At the DFT-PBE level, trigonal GeSi3O8 [P312] shows a volume per atom of 16.7 Å³/atom.

At the SevenNet-0+D3(BJ) (machine-learned potential) level, triclinic Bi3AsO7 [P-1] shows a min. optical phonon freq. at Γ (imag. as negative) of 43.75 cm-1.

At the SevenNet-0 (machine-learned potential) level, orthorhombic BaCa2Ti3O9 [Cmmm] (remark: without LO-TO splitting) shows a maximum zone-center phonon frequency (no LO-TO splitting) of 794 cm-1.

According to PBE+U, orthorhombic MgFe2Al2O6 [Pnnm] has a magnetic moment per atom of 0.00 μ_B/atom.

At the DFT-PBE level, hexagonal Cd2AsF [P-6m2] shows a crystal density of 5.579 g/cm3, an average nearest-neighbor distance of 2.632 Å, a lattice parameter along the a axis of 4.562 Å, a lattice parameter c of 5.265 Å and an average nearest-neighbor distance at the 4-coordinate F site of 2.633 Å.

At the PBE+U level, orthorhombic TlFeVF6 [Imma] shows a magnetic moment per atom of 0.00 μ_B/atom.

At the DFT-PBEsol level, tetragonal RuWN2 [P4/mmm] shows a calculated band-gap energy of 0.00 eV.

According to DFT-r2SCAN, LiAlSe2 [Pna21] has a calculated band-gap energy of 3.85 eV. As measured, LiAlSe2 (Pna21) has a band gap of 3.6 eV (powder, optical band gap).

At the DFT-PBEsol level, PdNi3In2 [P-6m2] shows a formation energy from the elements of -0.10 eV per atom.

At the DFT-PBE level, TaVCN [R3m] (remark: doubtful: it includes the strain energy of another functional's geometry) shows a formation energy from the elements of -0.79 eV per atom.

At the DFT-PBEsol level, orthorhombic Ba2SrTi3O9 [Amm2] ((001)-plane biaxial strain: +1.6%) shows a directionally averaged hole effective mass (harmonic mean) of 1.215 m0, a strain energy per atom of 6.460 meV/atom and a mean in-plane stress σ_∥ (positive = tensile) of 5.368 GPa.

At the DFT-PBE level, tetragonal PbTiO3 [P4mm] (-0.75% uniaxial strain along [001]) shows a strain energy per atom of 0.155 meV/atom and a uniaxial stress σ (positive in tension) of -0.205 GPa.